DFT results

AlCu (R-3m, rhombohedral); SCAN; density of states within about 0.2 eV of the Fermi level 0.331 states/eV per atom; mean Fermi velocity 8.963 10⁵ m/s
FeTiLa2O6 (P4/mmm, tetragonal); revTPSS; density of states within about 0.2 eV of the Fermi level 0.201 states/eV per atom; spin polarisation near the Fermi level -64.07 %
Sn2In2Au (C2/c, monoclinic); r2SCAN; density of states within about 0.2 eV of the Fermi level 0.408 states/eV per atom
rhombohedral BFO (R3c, rhombohedral); PBE (remark: not the ground state); density of states within about 0.2 eV of the Fermi level 0.603 states/eV per atom; spin polarisation near the Fermi level -56.85 %; largest spin moment on one atom 3.358 μB; energy relative to the Pnma structure 2.60 meV/atom [measured: ordered moment = 4.11 μB (rhombohedrally distorted perovskite, single crystal, for Fe)]
AlCuPt2 (P4/mmm, tetragonal); r2SCAN; density of states within about 0.2 eV of the Fermi level 0.194 states/eV per atom; mean Fermi velocity 6.267 10⁵ m/s
MoW6Ta (P2/m, monoclinic), under biaxial strain of -2% in the (001) plane; PBEsol; density of states within about 0.2 eV of the Fermi level 0.412 states/eV per atom; energy relative to the unstrained cell 20.60 meV/atom; mean in-plane stress, positive in tension -10.90 GPa
corundum-type Ti2O3 (R-3c); vdW-DF-cx; density of states within about 0.2 eV of the Fermi level 0.550 states/eV per atom
Cd2YGe2 (P-3m1, trigonal), cell parameters taken from YAl2Ge2; PBE; density of states within about 0.2 eV of the Fermi level 0.323 states/eV per atom; Drude plasma energy (mean over directions) 5.300 eV; Drude plasma energy (in the basal plane) 5.054 eV; Drude plasma energy (along c) 5.761 eV; resistivity times mean free path, ρλ (mean over directions) 15.48 10⁻¹⁶ Ω m²; resistivity times mean free path, ρλ (in the basal plane) 16.42 10⁻¹⁶ Ω m²
SnSi3C2Ge2 (Pm, monoclinic); vdW-DF-cx; density of states within about 0.2 eV of the Fermi level 0.258 states/eV per atom
In2NAs (P3m1, trigonal); PBEsol; density of states within about 0.2 eV of the Fermi level 0.194 states/eV per atom
TaVC2 (P-6m2), +1% uniaxial strain along [0001]; MS2; density of states within about 0.2 eV of the Fermi level 0.483 states/eV per atom
ReMgSr2S6 (I4/m, tetragonal); r2SCAN; density of states within about 0.2 eV of the Fermi level 0.361 states/eV per atom; spin polarisation near the Fermi level 83.06 %; largest spin moment on one atom 0.760 μB; energy relative to the Fm-3m structure -85.00 meV/atom
ordered Sn0.5Ge0.5 (P63mc, hexagonal); WC (remark: doubtful); density of states within about 0.2 eV of the Fermi level 0.046 states/eV per atom
ordered Zr0.25Ti0.75Si (Pmmm, orthorhombic); PBEsol; density of states within about 0.2 eV of the Fermi level 0.551 states/eV per atom
Mo2Al (Fm-3m); LDA; density of states within about 0.2 eV of the Fermi level 1.310 states/eV per atom; mean Fermi velocity 3.251 10⁵ m/s
AuAlH4 (Cmmm); revPBE; density of states within about 0.2 eV of the Fermi level 0.018 states/eV per atom
Si2CGe (Cm), -1% biaxial strain in the (001) plane; LDA; density of states within about 0.2 eV of the Fermi level 0.372 states/eV per atom
NaCl-type zinc telluride; r2SCAN; density of states within about 0.2 eV of the Fermi level 0.433 states/eV per atom; mean Fermi velocity 6.158 10⁵ m/s
PbGa4Si (R3m, rhombohedral); PBEsol; density of states within about 0.2 eV of the Fermi level 0.426 states/eV per atom
gold; MS2; density of states within about 0.2 eV of the Fermi level 0.279 states/eV per atom; mean Fermi velocity 13.54 10⁵ m/s
BiSnCuAg (Pmm2, orthorhombic); WC; density of states within about 0.2 eV of the Fermi level 0.423 states/eV per atom
hexagonal ReB2 (P63/mmc), at 1.5 GPa; r2SCAN; density of states within about 0.2 eV of the Fermi level 0.196 states/eV per atom; melting point 2606 K [measured: ReB2 (P63/mmc) at ambient pressure: melting point = 2673 K (thermal analysis)]
TiVC2 (P-6m2, hexagonal); MS2; density of states within about 0.2 eV of the Fermi level 0.438 states/eV per atom; mean Fermi velocity 4.556 10⁵ m/s
FeNi3 (Fm-3m, cubic); PBE (remark: doubtful); density of states within about 0.2 eV of the Fermi level 0.938 states/eV per atom; spin polarisation near the Fermi level -49.26 %
Ni4GeSi3 (Pm); r²SCAN+rVV10; density of states within about 0.2 eV of the Fermi level 0.260 states/eV per atom
Al5CuMoW (P4/mmm, tetragonal), sheared by +2.25% between the [110] and [001] axes; LDA; density of states within about 0.2 eV of the Fermi level 0.119 states/eV per atom
Ga3PSb2 (P3m1, trigonal); r2SCAN; density of states within about 0.2 eV of the Fermi level 0.027 states/eV per atom
TaMo2N3 (P-3m1), at 9 GPa; WC; density of states within about 0.2 eV of the Fermi level 0.549 states/eV per atom
MgCeLuGe2 (Cmmm); PBEsol; density of states within about 0.2 eV of the Fermi level 1.329 states/eV per atom; spin polarisation near the Fermi level 61.80 %; largest spin moment on one atom 0.459 μB
NbZrO4 (P4/mmm), +1.2% uniaxial strain along [110]; PBE; density of states within about 0.2 eV of the Fermi level 0.759 states/eV per atom; energy relative to the unstrained cell 2.120 meV/atom; uniaxial stress, positive in tension 5.109 GPa
Ni2MnCo3Fe2 (Pmmm, orthorhombic); r2SCAN; density of states within about 0.2 eV of the Fermi level 0.568 states/eV per atom; spin polarisation near the Fermi level -50.12 %; largest spin moment on one atom 3.458 μB
zinc germanium nitride (P-6m2, hexagonal), cell parameters taken from ZnSiN2; LDA; density of states within about 0.2 eV of the Fermi level 0.273 states/eV per atom; mean Fermi velocity 4.360 10⁵ m/s